Calculated properties

Task: estimate the r2SCAN result for orthorhombic MnScGe (#62).
Answer: formation energy -0.69 eV per atom

Task: estimate the G₀W₀@r2SCAN result for Al2Te3 (R-3c).
Answer: calculated band gap by G0W0 0.94 eV
When Al2Te3 (phase not stated) is measured, the band gap is 2.4 eV.

Task: estimate the r2SCAN result for monoclinic Zn2Si2SbAs3 (#5).
Answer: formation energy -0.20 eV per atom

Q: What does DD-r2SCANH with spin-orbit coupling give for rhombohedral BeZnS2 (#160)?
A: The excess of the least direct gap over the band gap by DD-r2SCANH is 0.67 eV.

Q: What does r2SCAN give for the (211) tetragonal Ti2Ge surface (#140)?
A: The surface energy is 2.01 J/m².

Q: What does r2SCAN give for cubic Au7Li (#225)?
A: The net magnetic moment is 0.00 μB per atom.

Task: estimate the r2SCAN+rVV10 result for rhombohedral Bi2Ba3Te2S4 (#166).
Answer: elongation of the equilibrium shape 1, flatness of the equilibrium shape 3.26, share of the equilibrium shape on its main form of face 57 %, mean surface energy of the equilibrium shape 0.27 J/m², formation energy of a 5 nm particle -1.374 eV per atom and sphericity of the equilibrium shape 0.69

Task: estimate the r2SCAN result for the (20-3) monoclinic SrBa15O4F24 surface (#8).
Answer: surface energy 0.38 J/m²

Task: estimate the r2SCAN result for a neutral vacant lithium site (Va_{Li}) in tetragonal AlAg6Li2 (#136).
Answer: change of the net moment by a vacancy 0.00 μB

Task: estimate the r2SCAN result for a dilute Co solute in HfRhSi (Pnma).
Answer: heat of solution of Co on Rh's site -0.56 eV, heat of solution of Co on Rh's site at saturation 0.15 eV and change of volume by one atom of Co on Rh's site -3.5 Å³

Q: What does HSE06 give for triclinic C5H4O2N4 (#2)?
A: The calculated least direct gap is 3.18 eV.

Task: estimate the PBEsol result for the (010) monoclinic Al2Pd13 surface (#12).
Answer: surface energy 1.98 J/m²

Task: estimate the r2SCAN result for κ-FeMo4Hf9.
Answer: bulk modulus 136 GPa

Task: estimate the r2SCAN result for the (11-1) surface of Li2(BF4)F (C2/c).
Answer: surface energy 0.19 J/m²

Task: estimate the r2SCAN result for the (100) surface of Y2SnSe (I41/amd) (remark: on (100), next to Sn and Y).
Answer: barrier to splitting adsorbed H2 in r2SCAN 0.91 eV, barrier to splitting gaseous H2 in r2SCAN 0.709 eV, energy of H2's fragments side by side in r2SCAN 0.52 eV and transition-state energy for splitting H2 in r2SCAN 0.71 eV

Q: What does HSE06, as a correction to r2SCAN give for the (11-1) monoclinic hafnium zirconate surface (#14)?
A: The electron affinity by HSE06 is 3.00 eV and the ionisation energy by HSE06 is 8.42 eV.

Q: What does r2SCAN give for the (0001) surface of Ti5Al2C3 (R-3m)?
A: The surface energy is 2.10 J/m².

Q: What does r2SCAN give for the (011) surface of Ga7Ti(BF4)8 (P1) (remark: perhaps lowered by a distortion)?
A: The surface energy is 0.12 J/m².

Q: What does r2SCAN give for orthorhombic Sn3Pd (#64)?
A: The bulk modulus is 73 GPa.

Task: estimate the r2SCAN result for the (10-11) hexagonal Ti2Hf surface (#191) (remark: on (10−11), next to Hf and Ti).
Answer: barrier to splitting adsorbed H2O in r2SCAN 0.25 eV, energy of H2O's fragments side by side in r2SCAN -3.25 eV and transition-state energy for splitting H2O in r2SCAN -0.76 eV

Q: What does r2SCAN give for the (110) tetragonal Ga7AuCa2 surface (#99)?
A: The surface energy is 0.86 J/m².

Q: What does derived from HSE06, and from the study of doping limits (r2SCAN, against HSE06's band edges) give for orthorhombic LTON (#24)?
A: The span between the two doping limits is 0.04 eV.

Q: What does the study of a defect (r2SCAN, against HSE06's band edges) give for a substitutional bismuth impurity at the molybdenum site (Bi_{Mo}) in orthorhombic aluminium molybdate?
A: The defect's formation energy in mid-gap, under the growth that favours it is 4.98 eV.

Task: estimate the HSE06 result for orthorhombic neodymium ferrite (#62).
Answer: formation energy -2.69 eV per atom
In the lab, NdFeO3 (Pnma) shows a formation enthalpy of -1358 kJ/mol, or -2.814 eV/atom (298.15 K, solid-state electrochemical cells and DSC).